Simulation summary

At the DFT-r2SCAN level, Al1 Au8 Pd2 (C2/m, no. 12) shows a lattice parameter a of 14.47 Å, a unit-cell parameter b of 4.126 Å, a unit-cell parameter c of 6.418 Å, a ρ of 16.41 g/cm3, an average nearest-neighbor distance of 2.804 Å and a conventional-cell β of 106.5 °. According to DFT-HSE06, zinc metasilicate (Pnma, no. 62) has a lattice parameter a of 4.907 Å, a unit-cell parameter b of 6.978 Å, a unit-cell parameter c of 4.807 Å, a ρ of 5.708 g/cm3, an average nearest-neighbor distance of 1.829 Å and a minimum interatomic distance of 1.778 Å. In experiments on ZnSiO3 (ilmenite, R-3), the density is 5.253 g/cm³ (X-ray density, powder X-ray diffraction). At the DFT-PBEsol level, Cu1 F6 K2 Ni1 (I4/mmm, no. 139) shows a lattice parameter a of 5.611 Å and a unit-cell parameter c of 8.073 Å. At the DFT-r2SCAN level, P(Te) (next to 2 Bi, 3 K and 1 Sc) in Bi1 K2 Sc1 Te4 (P2/m, no. 10) (1 out of 16) shows a lattice parameter a of 7.731 Å, a unit-cell parameter b of 4.370 Å, a unit-cell parameter c of 8.532 Å, an average of the 6 shortest interatomic distances from the doping site of 3.084 Å and a relative change in mean atomic volume of -1.532 %. According to DFT-r2SCAN, S3 Sr1 Y2 (P-3m1, no. 164) has a lattice parameter a of 4.005 Å, a unit-cell parameter c of 9.890 Å, a ρ of 4.372 g/cm3, an average nearest-neighbor distance of 2.809 Å and a minimum interatomic distance of 2.751 Å. According to rVV10, Bi(V) in Mo1 Se4 V1 (P-3m1, no. 164) (1 out of 6) has a lattice parameter a of 3.425 Å, a unit-cell parameter c of 25.91 Å, an average of the 6 shortest interatomic distances from the doping site of 2.875 Å and a relative change in mean atomic volume of 3.544 %. According to DFT-PBEsol, Li2 Mo2 O10 U1 (P-1, no. 2) has a lattice parameter a of 5.470 Å, a unit-cell parameter b of 5.850 Å and a unit-cell parameter c of 8.207 Å. As measured, it has a = 5.346, b = 5.83, c = 8.265 Å (X-ray diffraction, on the paper's own axes). At the DFT-r2SCAN level, Sb(Te) in Li2 O6 Pd1 Te1 (R3, no. 146) (1 out of 4) shows a lattice parameter a of 5.132 Å, a unit-cell parameter c of 14.25 Å, an average of the 6 shortest interatomic distances from the doping site of 1.994 Å and a relative change in mean atomic volume of 0.192 %. According to DFT-r2SCAN, Sn substituting for Ge in B20 RuGe (P213) (6.25% Sn) has a lattice parameter a of 4.877 Å, an average of the 13 shortest interatomic distances from the doping site of 2.853 Å and a relative change in mean atomic volume of 1.396 %. At the DFT-HSE06 level, N(O) in calcium tungstate (I41/amd, no. 141) (1 out of 24) shows a lattice parameter a of 7.405 Å, a unit-cell parameter c of 6.692 Å, a mean dopant–nearest-neighbour distance of 1.851 Å and a relative change in mean atomic volume of 0.615 %. At the DFT-r2SCAN level, Pb(Al) in D03 triiron aluminide (doped with 12.5% lead) shows a lattice parameter a of 5.833 Å, an average of the 8 shortest interatomic distances from the doping site of 2.617 Å and a relative change in mean atomic volume of 2.315 %. According to DFT-r2SCAN, Sb1 Sc5 Te5 (P-1, no. 2) has a lattice parameter a of 5.879 Å, a unit-cell parameter b of 7.171 Å and a unit-cell parameter c of 8.268 Å. At the DFT-r2SCAN level, ordered Ta0.5Nb0.5P (Pc, no. 7) shows a lattice parameter a of 4.711 Å, a unit-cell parameter b of 9.421 Å and a unit-cell parameter c of 6.181 Å. At the DFT-r2SCAN level, Ni3 Ti7 (P63mc, no. 186) shows a lattice parameter a of 7.876 Å, a unit-cell parameter c of 5.648 Å, a ρ of 5.595 g/cm3, an average nearest-neighbor distance of 2.459 Å and a minimum interatomic distance of 2.402 Å. When Ni3 Ti7 (amorphous) is measured, the density is 5.54 g/cm³. At the DFT-r2SCAN level, Se(O) in Hf2 O1 (Pnnm, no. 58) (1 out of 8) shows a lattice parameter a of 5.171 Å, a unit-cell parameter b of 5.798 Å, a unit-cell parameter c of 3.203 Å, an average of the 6 shortest interatomic distances from the doping site of 2.503 Å and a relative change in mean atomic volume of 5.030 %. At the DFT-r2SCAN level, F(B) in hexagonal titanium diboride (1 out of 16) shows a lattice parameter a of 3.057 Å, a unit-cell parameter c of 3.266 Å, an average of the 3 shortest interatomic distances from the doping site of 1.874 Å and a relative change in mean atomic volume of 3.715 %.